With PBE, we obtain for a nanosheet of chromium thiophosphate (CrPS4) (both in-plane lattice constants changed by +0.5%) a largest local spin magnetic moment μ_spin of 3.136 Bohr magnetons. Calculations on ordered W0.75Mo0.25O3 (Pmm2, orthorhombic) (ε_biax = -0.75% in the (100) plane) with PBEsol (remark: doubtful) yield an electron effective mass of 0.23 m0. Calculations on NiAs-type chromium monotelluride (P6_3/mmc, hexagonal) with revTPSS yield a magnetic moment per atom of 1.97 μB per atom. In the lab, it shows a saturation moment per atom of 1.23 μB (B8_1 (NiAs type), given as 2S). With HSE06, we obtain for a nanosheet of ZrSnS2Se2 (both in-plane lattice constants changed by +1.5%) a calculated smallest direct gap of 1.058 eV. With PBE, we obtain for a nanosheet of WMo2S6 an ionization potential of 5.85 eV. With PBE, we obtain for PbCdSe2 (P3m1, trigonal) a hole conductivity effective mass (directional harmonic mean) of 0.649 m0, a c11 of 43.61 GPa, a c12 of 25.15 GPa, a c13 of 26.65 GPa and a c33 of 48.99 GPa. With PET-OMat-S (machine-learned potential), we obtain for ordered Ta0.5Nb0.5N (Pm, monoclinic) (uniaxial [100] strain of -2%) a volume of 11.6 Å³/atom. Calculations on Ta2GaC MAX phase (P63/mmc) (+1% uniaxial strain along [0001], other dimensions held) with PBE yield a calculated bandgap energy of 0.00 eV. With PET-OMat-S (machine-learned potential), we obtain for TaNb2CN2 (C2, monoclinic) a bulk elastic modulus of 307 GPa. Calculations on Ba2TiPbO6 (Fm-3m, cubic) with PBEsol yield a bulk elastic modulus of 148 GPa. Calculations on VSiO4 (I41md) with AM05 yield a largest local spin magnetic moment μ_spin of 0.998 Bohr magnetons. With PBEsol, we obtain for MgPb2TeO6 (Fm-3m) (+0.75% biaxial strain in the (001) plane) an elastic strain energy of 1.038 meV atom⁻¹ and an average of the two in-plane principal stresses (tension taken as positive) of 1.715 GPa. With LDA, we obtain for AsGaN2 (P3m1) (on the lattice of InGaN2) a density of states within about 0.2 eV of the Fermi energy of 0.155 states/eV per atom and an average electron speed at the Fermi level of 5.373 10⁵ m/s. Calculations on LiNbSO (Pmm2, orthorhombic) with PBE yield a density of states within about 0.2 eV of the Fermi energy of 0.313 states/eV per atom and an average electron speed at the Fermi level of 2.891 10⁵ m/s. Calculations on ordered Zr0.5Ti0.5O2 (F-43m, cubic) with r2SCAN0 yield a calculated smallest direct gap of 6.794 eV. When Zr0.5Ti0.5O2 (alloy, Pbcn) is measured, the band gap is 3.65 eV (diffuse reflectance at room temperature). Calculations on Gd3RuO7 (Cmcm, orthorhombic) with PBE+U yield a formation energy from the elements of -3.14 eV/atom. With PBEsol, we obtain for LaBiSc2O6 (P3m1, trigonal) (remark: doubtful: it includes the strain energy of another functional's geometry) a formation energy from the elements of -2.86 eV/atom. With PBEsol, we obtain for ordered AlSe0.25S0.75 (Pm, monoclinic) a bulk elastic modulus of 31 GPa. Calculations on SrCaTi2O6 (Fm-3m) with PBEsol yield a hole conductivity effective mass (directional harmonic mean) of 1.117 m0. Calculations on Hf3Zr2S5Te5 (P3m1, trigonal) (ε_biax = +0.5% in the (0001) plane) with PBE+D3(BJ) yield an elastic strain energy of 0.345 meV atom⁻¹ and an average of the two in-plane principal stresses (tension taken as positive) of 0.581 GPa. With PBEsol, we obtain for monoclinic InGaO3 (C2/m, monoclinic) (uniaxial [010] strain of -0.5%) a volume of 12.4 Å³/atom. Experiment gives unstrained InGaO3 (P63/mmc) a volume of 11.42 Å³/atom (diffraction). With LDA, we obtain for hafnium diselenide (HfSe2) (Pa-3, cubic) a shear modulus (VRH average) of 35.21 GPa, a Young's modulus E in the Hill approximation of 95.11 GPa, an energy relative to the 1T phase of 294.0 meV atom⁻¹, a polycrystalline Poisson's ratio ν (Hill average) of 0.351, an aggregate compressional wave velocity VP of 4.307 km/s and a vt (polycrystal) of 2.065 km/s. With PBEsol, we obtain for BaZn2F6 (P-3m1, trigonal) a volume of 13.7 Å³/atom. Calculations on purple plague (AuAl2) (Fm-3m, cubic) with r2SCAN+D4 yield a bulk elastic modulus of 123 GPa. Calculations on Ga3P2Bi (I-4m2) with PET-OMAD-S (machine-learned potential) yield a shear modulus (VRH average) of 30.12 GPa, a Young's modulus E in the Hill approximation of 77.71 GPa, a c11 of 101.1 GPa, a c12 of 36.89 GPa, a c13 of 47.03 GPa and a c33 of 91.40 GPa. Calculations on Zr5C2N3 (R-3m, rhombohedral) with PBEsol yield a lattice constant a of 3.257 angstrom, a lattice parameter c of 39.85 angstrom, a mass density of 7.104 g/cm³ and an avg. NN distance rNN of 2.285 angstrom. Calculations on MgPbO2 (P4mm, tetragonal) with HSE06@PBE yield a calculated bandgap energy of 2.48 eV. Calculations on Pb2GeSi (R3m) with PBE yield a density of states within about 0.2 eV of the Fermi energy of 0.132 states/eV per atom, a shear modulus (VRH average) of 22.62 GPa, a Young's modulus E in the Hill approximation of 56.63 GPa, a c11 of 72.26 GPa, a c12 of 23.86 GPa and a c13 of 18.26 GPa. Calculations on Au3Pd2Cu2Al2 (P3m1, trigonal) (uniaxial [0001] strain of +1.5%) with PBEsol yield a lattice constant a of 4.309 angstrom, a lattice parameter c of 8.349 angstrom, a mass density of 12.18 g/cm³, an avg. NN distance rNN of 2.587 angstrom, a shortest Au nearest-neighbour distance of 2.561 angstrom and an average transverse strain of -0.452 %. Calculations on Ge3Si3N8 (Pm) (-2% uniaxial strain along [001]) with PBE yield an electron effective mass of 0.37 m0. With PBE, we obtain for W2MoCrN4 (Cm, monoclinic) (ε_biax = -1.5% in the (100) plane) (remark: doubtful) a density of states within about 0.2 eV of the Fermi energy of 0.557 states/eV per atom, an elastic strain energy of 9.921 meV atom⁻¹ and an average of the two in-plane principal stresses (tension taken as positive) of -10.15 GPa. With r2SCAN, we obtain for Y2Sc2AlInN6 (P2/m, monoclinic) (ε_biax = -4.5% in the (001) plane) (remark: doubtful) an electron effective mass of 0.38 m0.